Formula; Symmetry; Case; Theory; net magnetization [μ_B/atom]; expt.
iron palladium; R-3m; under biaxial strain of -3% in the (0001) plane; LAK; 1.64; unstrained Fe0.5Pd0.5 (alloy, Fm-3m): saturation moment per atom 1.586 μB
ReVS₂Se₂; P-6m2; -; rev-vdW-DF2; 0.17; -
Rb₂MnO₃; Cmce; -; PBE+U; 0.50; -
MnFe₃; C2/m; -; DFT-r2SCAN; 2.84; -